Calculated properties

(100)-oriented TeO2 surface (No. 43), slab thickness = 9.7 Å | HSE06 | mean nearest-neighbor separation: 1.849 Å | slab thickness between the outermost nuclei: 9.688 Å | min. internuclear distance: 1.784 Å
In2Sb2SeTe5 (Cm), neutral In interstitial, 30-atom cell | LDA | DOS near EF (about ±0.4 eV): 0.320 states/eV per atom
(010)-oriented TaO2 surface (No. 14), slab thickness = 4.8 Å | r²SCAN+D3(BJ)-ATM | computed Eg: 0.64 eV [experimental value: TaO2 (P42/mnm): band gap = 0.3 eV (film, spectroscopic ellipsometry)]
SrZn5 (P6/mmm), Pd substituting for Zn (6-fold site), 1 in 30 | HISS | DOS near EF (about ±0.4 eV): 0.334 states/eV per atom
Y3MoC3 (No. 63), neutral point defect V_Y (site 1 of 2), 28-site supercell | LDA | DOS near EF (about ±0.4 eV): 0.273 states/eV per atom
CuZn2Al, (100) slab, ca. 9 Å thick, in the ordered crystal's own setting | PBEsol (remark: doubtful) | DOS near EF (about ±0.2 eV): 0.291 states/eV per atom
In3SnBi (No. 2), point defect Pb_Sn, substituted fraction x = 1/6 | r2SCAN | lattice constant a: 4.882 Å | unit-cell edge length b: 5.013 Å | lattice parameter c: 12.07 Å | average of the 12 shortest interatomic distances from the doping site: 3.463 Å | ΔV/V (per-atom volumes): 0.506 %
Ti3AlC (No. 221), point defect Pb_Al, substituted fraction x = 1/8 | PBEsol | energy of substitution: 0.55 eV
RhCoPt2 (No. 166) | HSEsol | DOS near EF (about ±0.2 eV): 0.590 states/eV per atom | maximum site-projected spin moment: 2.288 μ_B
SnGe11 (No. 115), point defect P_Ge (site 1 of 6), substituted fraction x = 1/44 | r2SCAN | lattice constant a: 4.080 Å | lattice parameter c: 17.18 Å | average of the 4 shortest interatomic distances from the doping site: 2.440 Å | ΔV/V (per-atom volumes): 0.169 %
U3ReO12 (No. 229) | PBEsol+U (remark: doubtful: it includes the strain energy of another functional's geometry) | mixing energy relative to UO3 and ReO3 in the Pm-3m structure: 89.77 meV atom⁻¹
6H-Ba3SrTa2O9, neutral point defect Sr_Ta, 30-site supercell | LDA | net spin magnetization integrated over the cell: 3 μ_B | maximum site-projected spin moment: 0.899 μ_B